## ordered GaTe0.5Se0.5 (space group C2/m, No. 12), sheet, layer number N = 1
rVV10 results
ΔEf: -0.36 eV per atom

## Mg2O6SnZr (space group R3, No. 146), neutral magnesium vacancy defect (site 1 of 2), 40-atom host supercell
HSE06 results
calculated width of the largest electronic gap close to EF: 4.522 eV
calculated ε(lowest unoccupied) − ε(highest occupied): 0.183 eV
net magnetic moment of the simulation cell (spin only): 2 μB
maximum local spin moment: 0.295 μB

## MgHfAs2 (space group R-3m), (11-20) surface, 11.4 Å film
r²SCAN results
surface energy per unit area: 1.12 J/m2

## Al5N6Sc (10-10) surface (space group P31m, No. 157), 9.6 Å slab
HSE06 results
average nearest-neighbor distance: 1.850 Å
extent of the slab's atomic coordinates along the surface normal: 8.239 Å
min. internuclear distance: 1.772 Å

## ordered Hf0.5Zr0.5Sb0.5As0.5 (11-20) surface (space group P-6m2, No. 187), 5.8 Å slab
r²SCAN results
average nearest-neighbor distance: 2.633 Å
extent of the slab's atomic coordinates along the surface normal: 4.446 Å
min. internuclear distance: 2.533 Å

## NiSiP2 (space group P3m1), Ge substituting for Si, 1 in 9
r²SCAN results
lattice parameter a: 3.480 Å
c: 6.399 Å
average bond length at the dopant site (4 nearest neighbors): 2.335 Å
ΔV_atom/V_atom: 0.522 %

## Sc2Hf2Zr (space group R-3m), neutral Zr-on-Sc antisite, 35-atom cell
PBEsol results
D(E) averaged from about 0.4 eV below to about 0.4 eV above EF: 1.446 states/eV per atom

## ordered Cd0.25Zn0.5Hg0.25Se0.75Te0.25 (space group Cm, No. 8)
HSE06 results
mean atomic volume: 27.5 Å³ per atom

## Pd13Te3 (space group Fd-3m)
BEEF-vdW results
D(E) averaged from about 0.4 eV below to about 0.4 eV above EF: 0.612 states/eV per atom

## Ta10Ga6N (space group P-31m), Al substituting for Ga, 1 in 12
r²SCAN results
substitutional energy: 0.15 eV

## LiGaMn2O6 (space group R3), N substituting for O (site 1 of 2), 8.33% N
LAK results
remark: doubtful
net magnetic moment of the simulation cell (spin only): 11 μB
maximum local spin moment: 2.901 μB

## ordered VW0.5Mo0.5Te4 (space group Pmm2, No. 25), selenium-on-tellurium substitution (next to 2 Mo and 1 V), substitution level 1/16
r2SCAN+rVV10 results
remark: doubtful: the average over energy may be far from the value at the Fermi level itself, and can even change the other way
spin polarization near the Fermi level: -23.62 %

## DyNi2P2 (space group I4/mmm, No. 139)
OFR2 results
magnetic moment: 0.91 μB/atom

## ordered Hf0.25Zr0.25Ti0.5N (space group P4/mmm, No. 123), neutral hafnium vacancy defect, 32-atom host supercell
PBEsol+DMFT results
largest screened d-shell local moment in the paramagnetic phase: 0.121 μB
maximum equal-time d-shell moment: 1.423 μB

## ordered Sc0.4In0.4Ga0.2N (space group Immm, No. 71), neutral fluorine interstitial defect, 30-atom simulation cell, with respect to the elemental phases
r2SCAN+SOC results
remark: doubtful: it includes the strain energy of another functional's geometry
formation energy E_f: -0.76 eV

## FePt2Ni (space group I-4m2), (100) surface, 7.4 Å film
AM05 results
remark: doubtful: it includes the strain energy of another functional's geometry
surface energy per unit area: 2.51 J/m2

## scheelite-type ScVO4 (space group I41/a), Sn substituting for V, 1 in 10
r²SCAN results
calculated width of the largest electronic gap close to EF: 2.691 eV
calculated ε(lowest unoccupied) − ε(highest occupied): 0.000 eV
experimental value: undoped ScVO4 (I41/amd): optical gap = 3.49 eV (77 K, lowest band of the luminescence excitation spectrum)

## LiNa3NpO5 (space group Cm, No. 8)
PBEsol results
mean atomic volume: 12.3 Å³ per atom

## Ag3Au3In4Pd3Sn2 (space group R3, No. 146)
r²SCAN results
remark: doubtful: the k-mesh, or the interpolation on it, may be too coarse
lattice parameter a: 7.833 Å
c: 17.02 Å

## Ir2NbSb2Y (010) surface (space group Pmn2_1, No. 31), 9.0 Å slab
r²SCAN results
ionization energy: 3.44 eV

## GaTaO4 (space group Pbcn), In substituting for Ga, 1 in 8
HSE06 results
calculated width of the largest electronic gap close to EF: 4.697 eV
calculated ε(lowest unoccupied) − ε(highest occupied): 4.697 eV
experimental value: undoped GaTaO4 (P2/c): band gap = 4.61 eV (powder, diffuse reflectance)

## indium niobate (space group P2/c, No. 13), germanium-on-indium substitution, substitution level 1/4
rVV10+U results
calculated width of the largest electronic gap close to EF: 2.635 eV
calculated ε(lowest unoccupied) − ε(highest occupied): 0.000 eV

## Mo2NbSe4Te2 (space group Cm, No. 8), sheet, thickness of 2 layers
r2SCAN+D3(BJ) results
average nearest-neighbor distance: 2.585 Å
separation of the outermost nuclei along the surface normal: 10.44 Å
average spacing between neighboring layers: 6.668 Å

## Ba2BiCu2S5 (010) surface (space group C2/m, No. 12), 8.1 Å slab
PBEsol results
E_vac − EF: 4.57 eV

## CdO5SiSn (space group C2/c, No. 15)
HSE06 results
lattice parameter a: 6.855 Å
b: 8.673 Å
c: 7.313 Å

## Y2Pd2In (space group P4/mbm)
HISS results
remark: doubtful
D(E) averaged from about 0.2 eV below to about 0.2 eV above EF: 0.325 states/eV per atom

## petedunnite (CaZnSi2O6) (space group C2/c)
r²SCAN results
lattice parameter a: 9.814 Å
b: 8.948 Å
c: 5.255 Å
experimental value: a = 9.796, b = 8.978, c = 5.251 Å (X-ray diffraction, on the paper's own axes)

## AgIn2SbSe2 (space group I-4m2)
r²SCAN results
calculated band gap: 0.00 eV

## Cu3Pd2Y2 (100) surface (space group C2/m, No. 12), 4.4 Å slab
PET-MAD-S 1.6 (machine-learned potential) results
surface energy per unit area: 1.30 J/m2

## Ge4Ni3 (001) surface (space group C2/m, No. 12), 14.0 Å slab
PBEsol results
D(E) averaged from about 0.2 eV below to about 0.2 eV above EF: 0.523 states/eV per atom

## ordered Hf0.5Ti1.5NbC3 (space group C2/m, No. 12), neutral titanium-on-niobium antisite defect, 36-atom simulation cell, with respect to the elemental phases
HSE06 results
remark: doubtful: it includes the strain energy of another functional's geometry
formation energy E_f: -0.51 eV

## AlCaGaIr (space group R3m, No. 160), neutral aluminum vacancy defect, 52-atom host supercell
PBEsol results
D(E) averaged from about 0.4 eV below to about 0.4 eV above EF: 0.441 states/eV per atom